Task: estimate the LDA result for α-titanium trichloride (space group R-3) (remark: doubtful: it includes the strain energy of another functional's geometry).
Answer: formation energy from the elements -1.84 eV/atom
In experiments on it, the formation enthalpy is -172.5 kcal/mol (BiI3 type, 298 K).

Task: estimate the SevenNet-l3i5 (machine-learned potential) result for orthorhombic lanthanum titanium trioxide.
Answer: atomic volume 12.5 A^3/atom
When it is measured, the volume is 12.52 Å³/atom (diffraction).

Task: estimate the PBE result for a (001) thin film of FeCo3 (about 8 Å thick ({111} on the underlying cubic axes)).
Answer: magnetic moment 1.88 μ_B/atom

Task: estimate the MACE-MPA-0 (machine-learned potential) result for a (11-20) slab of ordered Si0.5Ge0.25Sn0.25 (space group P3m1) (8.1 Å film, hydrogen-capped).
Answer: surface energy referenced to the bulk and molecular H2 0.144 J/m²

Q: What does PBEsol give for ordered Ge0.1875Si0.8125 (space group R3m)?
A: The calculated widest gap in the density of states around EF is 0.367 eV and the calculated ε(lowest unoccupied) − ε(highest occupied) is 0.367 eV.

Q: What does PBEsol give for Ca incorporated on the Sc sublattice in ScAgP2S6 (space group P-31c) (1 in 4) (remark: doubtful: it includes the strain energy of another functional's geometry)?
A: The ΔE_sub is 1.28 eV.

Task: estimate the PBE result for Sb substituting for Te in W2Se3Te (space group P3m1) (1 in 4) (remark: doubtful: it includes the strain energy of another functional's geometry).
Answer: ΔE_sub 1.26 eV

Task: estimate the r2SCAN result for a (110) slab of MgLiBi (space group F-43m) (6.9 Å film) (remark: doubtful: the reference from which the result counts may be unsound).
Answer: E_surf 0.39 J/m²

Q: What does PBEsol give for O incorporated on the C sublattice in Nb3CN2 (space group P-6m2) (1 in 4)?
A: The density of states within about 0.4 eV of the Fermi energy is 0.280 states/eV per atom.

Q: What does PBE+D4 give for CaMgSi2O6 (calcium magnesium metasilicate) (space group R-3)?
A: The electron effective mass is 0.54 m_0.

Task: estimate the PBEsol result for Ga substituting for Zn (site 2 of 3) in CdZn3O4 (space group P3m1) (1 in 12).
Answer: a-axis length 3.286 Å, unit-cell parameter c 10.96 Å, mean distance between the dopant and its 4 nearest neighbours 1.895 Å and atomic volume change ΔΩ/Ω0 0.413 %

Task: estimate the PBE+D2 result for a two-dimensional crystal of 1T-titanium diselenide (2 layers).
Answer: energy of cleavage 0.33 J/m²

Q: What does PBEsol give for a (110) slab of zinc-blende mercury selenide (space group F-43m) (10.9 Å film)?
A: The mean nearest-neighbour distance is 2.615 Å, the film thickness measured between the outermost atomic centers is 9.069 Å and the shortest interatomic contact is 2.596 Å.

Q: What does PET-OMat-S (machine-learned potential) give for Ta2NbRu3 (space group P4/mmm)?
A: The elastic stiffness constant C44 is 69.20 GPa, the VRH Poisson's ratio is 0.355, the vL (polycrystal) is 4.957 km/s, the S-wave velocity of the polycrystalline material is 2.349 km/s and the Debye temperature from elastic wave velocities is 311.2 K.

Q: What does LDA give for a neutral N vacancy (next to 6 Sc) in Sc2GaAlN4 (space group R3m) (32-atom cell, from the pure elements) (remark: doubtful: it includes the strain energy of another functional's geometry)?
A: The E_f is 4.84 eV.

Task: estimate the LDA result for L12 TiNi3 (space group Pm-3m) (remark: doubtful: it includes the strain energy of another functional's geometry).
Answer: formation energy from the elements -0.50 eV/atom
As measured, TiNi3 (hexagonal, P63/mmc) has a formation enthalpy of -33.5 kcal/mol (298 K).